## InGaS$_{3}$ [No. 8], (010)-oriented surface, 3.8 Å thick
HSE06@PBE results
theoretical minimum direct energy gap: 2.221 eV
expt.: bulk InGaS3 (P61): band gap 2.73 eV (imaging spectroscopic ellipsometry)

## TaWO4 [Cmmm]
r²SCAN results
length of lattice vector a: 7.025 Å
b-axis length: 7.062 Å
length of lattice vector c: 2.768 Å
density: 10.37 g/cm3
mean nearest-neighbour distance: 1.995 Å
shortest nearest-neighbor distance: 1.979 Å

## Co$_{2}$Cu [No. 10]
rev-vdW-DF2 results
near-Fermi-level density of states (DOS, window half-width ≈ 0.2 eV): 1.135 states/eV per atom
spin polarization near E$_{F}$: -71.69 %
maximum local spin moment: 1.603 μB

## ordered InAs$_{0.75}$Sb$_{0.25}$ [No. 156], (11$\bar{2}$0)-oriented surface, 11.1 Å thick
PBE results
specific surface energy: 0.33 J m-2

## GeI2, sheet
HSEsol results
electron affinity χ: 3.82 eV

## PbCdSnTe$_{3}$ [No. 156]
PBEsol results
near-Fermi-level density of states (DOS, window half-width ≈ 0.4 eV): 0.216 states/eV per atom

## Mg$_{3}$MnTe$_{4}$ [No. 115], Cu at the Mn position (Cu$_{\mathrm{Mn}}$), 1/4 substitution
PBE results
length of lattice vector a: 4.526 Å
length of lattice vector c: 12.96 Å
mean dopant–neighbour distance over the 4 closest atoms: 2.649 Å
change in cell volume per atom: -1.139 %

## PbFCl-type CaFBr, neutral Br vacancy defect (Vac$_{\mathrm{Br}}$), 24-site supercell, all Δμ = 0 relative to the elemental phases
PBEsol results
energy of formation: 4.23 eV

## NiFe [No. 166], (10$\bar{1}$0)-oriented surface, 3.6 Å thick
PBEsol results
near-Fermi-level density of states (DOS, window half-width ≈ 0.2 eV): 1.193 states/eV per atom
spin polarization near E$_{F}$: -70.47 %
maximum local spin moment: 2.847 μB

## pyrite-type HAlO$_{2}$, N at the O position (N$_{\mathrm{O}}$), 1/16 substitution
r²SCAN results
total magnetization of the cell: 1 μB
maximum local spin moment: 0.381 μB

## WC-type NbN, (11$\bar{2}$0)-oriented surface, 4.4 Å thick
PBEsol results
specific surface energy: 3.25 J m-2

## ordered Na$_{0.5}$Li$_{0.5}$AlO$_{2}$ [No. 12]
PBEsol results
ΔE$_{f}$: -2.67 eV atom⁻¹

## Li2AgIn [F-43m], neutral Li-on-In antisite, 32-atom cell, from the pure elements
r2SCAN+rVV10 results
remark: doubtful: it includes the strain energy of another functional's geometry
energy of formation: 0.90 eV

## YAl$_{5}$N$_{6}$ [No. 10]
r²SCAN results
volume per atom: 9.4 Å³/atom

## Mn2NiZn [P4/mmm]
PET-OMat-S (machine-learned potential) results
ΔE$_{f}$: -0.01 eV atom⁻¹

## MgScPtSi [No. 186], (10$\bar{1}$0)-oriented surface, 3.7 Å thick
PBEsol results
mean nearest-neighbour distance: 2.451 Å
film thickness measured between the outermost atomic centers: 2.879 Å
shortest nearest-neighbor distance: 2.320 Å

## K$_{2}$PdC$_{2}$ [No. 164], neutral Pd vacancy defect (Vac$_{\mathrm{Pd}}$), 30-site supercell, all Δμ = 0 relative to the elemental phases
r2SCAN+rVV10 results
energy of formation: 1.47 eV

## TaNb$_{2}$N$_{3}$ [No. 187], neutral N interstitial (N$_{\mathrm{i}}$), 24-site supercell, all Δμ = 0 relative to the elemental phases
r²SCAN results
remark: doubtful: it includes the strain energy of another functional's geometry
energy of formation: 5.61 eV

## GaAl$_{2}$AsSb$_{2}$ [No. 156], Se at the Sb position (Se$_{\mathrm{Sb}}$) (next to 1 Al and 3 Ga), 1/8 substitution
PBE+D3(BJ) results
remark: doubtful
total magnetization of the cell: 0.255 μB
maximum local spin moment: 0.033 μB

## 2H-WS2 [P63/mmc]
PBE0@PBE results
theoretical band gap E$_{g}$: 2.12 eV
expt.: band gap 1.3 eV (single crystal, p-type)

## In$_{2}$CS [No. 160], (11$\bar{2}$0)-oriented surface, 11.5 Å thick
PBE results
valence band maximum below the vacuum level: 4.76 eV

## rock-salt HfN, (001)-oriented surface, 6.8 Å thick
revPBE results
remark: doubtful: it includes the strain energy of another functional's geometry
specific surface energy: 1.29 J m-2

## AcN [No. 186]
r²SCAN results
near-Fermi-level density of states (DOS, window half-width ≈ 0.4 eV): 0.049 states/eV per atom

## Ti4Si3Ge [P2/m], neutral Ge-on-Si antisite (next to 2 Ge, 2 Si and 8 Ti), 32-atom cell, from the pure elements
RPBE results
remark: doubtful: it includes the strain energy of another functional's geometry
energy of formation: 0.20 eV

## InGaAsSb [R3m], (11-20) surface, 8.5 Å film
r²SCAN results
theoretical minimum direct energy gap: 1.062 eV

## ordered Cs$_{2}$SiAs$_{1.5}$P$_{0.5}$ [No. 8]
PBEsol results
hole effective mass m$_{h}$* harmonically averaged over directions: 0.669 m_e
energy of mixing ΔE$_{mix}$ (reference states: Cs$_{2}$SiP$_{2}$ and Cs$_{2}$SiAs$_{2}$, both in space group Ibam): 1.084 meV/atom

## Mo$_{3}$IrO$_{8}$ [No. 10]
r²SCAN results
ΔE$_{f}$: -1.81 eV atom⁻¹

## TaSSe [No. 186], atomically thin sheet, 4-layer slab
LDA results
near-Fermi-level density of states (DOS, window half-width ≈ 0.2 eV): 0.772 states/eV per atom

## chalcopyrite CuGaSe2 [I-42d], (110) surface, 13.8 Å film
PBEsol results
electron affinity χ: 4.25 eV
expt.: CuGaSe2 (I-42d): electron affinity 4 eV

## Fe$_{3}$C, (100) slab, ca. 8 Å thick, outermost iron exchanged for cobalt
r²SCAN results
net spin moment: 1.67 μB/atom

## InAlPAs [R3m], (11-20) surface, 4.1 Å film
HSE06@PBE results
theoretical minimum direct energy gap: 2.692 eV

## IrO2 [Pa-3], P substituting for O, 12.5% P
r²SCAN results
remark: doubtful
mean dopant–neighbour distance over the 3 closest atoms: 1.989 Å